First-principles data

compound; symmetry; case; method; remark; result; expt.
cubic zinc fluorotitanate (ZnTiF6); Fm-3m; -; DFT-LDA; -; calculated bandgap 4.2 eV; -
TiMo3Ru4; P-6m2; -; HSE; -; average DOS within approximately ±0.2 eV of the Fermi level 0.753 states/eV per atom; -
LaTi2Co2; Fmmm; -; PET-OMat-S (machine-learned potential); -; V/N 18 A^3/atom; -
tetragonal SrTiPt2Ga; I-4m2; -1.5% biaxial strain parallel to (001), zero out-of-plane strain; r²SCAN; -; "mean NN distance 2.697 angstrom; shortest center-to-vertex distance in the Ga coordination polyhedron 2.572 angstrom; longest Ga–X distance (X = first-shell neighbor) 2.572 angstrom"; -
tetragonal SrMg2Pb2; I4/mmm; -; GGA-PBEsol; -; bulk modulus K 33 GPa; -
tetragonal Al2CS; P-4m2; under +2.25% shear between [001] and [110]; DFT-LDA; -; calculated bandgap 0.3 eV; -
tetragonal LaEr2Tl; P4/mmm; -; MACE-MPA-0 (machine-learned potential); -; "elastic constant C44 32.18 GPa; ν_VRH 0.298; longitudinal wave velocity of the polycrystalline aggregate 2.921 km/s; polycrystalline shear wave velocity 1.567 km/s; elastic Debye temperature θ_D 166.7 K"; -
tetragonal YCuOSe; P4/nmm; under an applied pressure of 2.5 GPa; r²SCAN; without LO-TO splitting; ω_max(Γ) 541 cm-1; -
orthorhombic tetraarsenic triselenide (As4Se3); Pnma; -; PET-OMat-S+D3(BJ) (machine-learned potential); -; V/N 27 A^3/atom; -
orthorhombic Ca2RhAgGa; Imm2; -; r²SCAN; -; "mass density 5.437 g/cm^3; mean NN distance 2.755 angstrom; cell parameter a 4.269 angstrom; cell length b 9.014 angstrom; c 5.724 angstrom; Ag-site bond length averaged over the 10 nearest neighbours 2.978 angstrom"; -
In3B2As5; I-4m2; -; GGA-PBEsol; -; "average DOS within approximately ±0.2 eV of the Fermi level 0.090 states/eV per atom; Hill-averaged shear modulus G_H 33.54 GPa; aggregate Young's modulus Y (VRH) 87.59 GPa; elastic constant C11 112.9 GPa; elastic constant C12 50.32 GPa; elastic constant C13 55.89 GPa"; -
monoclinic PdSnS4; C2/m; -; r2SCAN+D3(BJ); -; "cell parameter a 11.25 angstrom; cell length b 3.603 angstrom; c 6.185 angstrom; mass density 4.764 g/cm^3; mean NN distance 2.425 angstrom; mean Pd–neighbor distance (6 nearest neighbors) 2.403 angstrom"; -
monoclinic RbCdIrBr4Cl2; C2; -; optB88-vdW; -; calculated bandgap 1.7 eV; -
tetragonal ZrCo2Sb2; I4/mmm; -; GGA-PBEsol; -; V/N 17 A^3/atom; -
tetragonal In5GaS8; I-4; -; r2SCAN+SOC; -; average DOS within approximately ±0.4 eV of the Fermi level 0.251 states/eV per atom; -
orthorhombic Nb4CN3; Pmm2; -; GGA-PBEsol; -; "average DOS within approximately ±0.2 eV of the Fermi level 0.385 states/eV per atom; Hill-averaged shear modulus G_H 201.2 GPa; aggregate Young's modulus Y (VRH) 500.1 GPa; ν_VRH 0.243; longitudinal wave velocity of the polycrystalline aggregate 8.505 km/s; polycrystalline shear wave velocity 4.955 km/s"; -
Cs2AuH5; I4mm; -; PET-OMAD-S (machine-learned potential); -; minimum optical phonon frequency ω_min at the Γ point (imaginary modes negative) 48.90 cm-1; -
hexagonal Li2Ba2PAs; P-6m2; -; r²SCAN; -; hole effective mass (harmonic mean over directions) 0.381 m_e; -
orthorhombic BaPtInSn2; Imm2; (001) biaxial strain, ε = -1.6%; rev-vdW-DF2; -; "average DOS within approximately ±0.2 eV of the Fermi level 0.415 states/eV per atom; strain energy per atom 3.475 meV/atom; half-trace of the in-plane stress tensor (compression negative) -1.268 GPa"; -
tetragonal La2NiP2; I4/mmm; (100) biaxial strain, ε = -1.5%; r²SCAN; -; "c 13.75 angstrom; mass density 5.439 g/cm^3; mean NN distance 2.397 angstrom; shortest center-to-vertex distance in the La coordination polyhedron 2.824 angstrom; longest La–X distance (X = first-shell neighbor) 2.980 angstrom; out-of-plane strain normal to (100) 0.841 %"; -
monoclinic calcium acetylide-III; -; -; r²SCAN; -; V/N 16 A^3/atom; CaC2 (P-1): volume = 16.32 Å³/atom (diffraction)
cubic TiCr3N4; Pm-3m; -; PBEsol+DMFT; not the ground state; "highest long-lived on-site d-electron moment in the paramagnetic (PM) phase 2.709 Bohr magnetons; maximum equal-time d-shell moment 2.986 Bohr magnetons"; -
tetragonal LaY4Cu; P4/mmm; fixed LaY4Ag cell; HSEsol+SOC; -; average DOS within approximately ±0.2 eV of the Fermi level 1.370 states/eV per atom; -
monoclinic Ba2AgAuSb2; Pc; -0.5% uniaxial deformation along [100]; SevenNet-0 (machine-learned potential); -; V/N 33 A^3/atom; -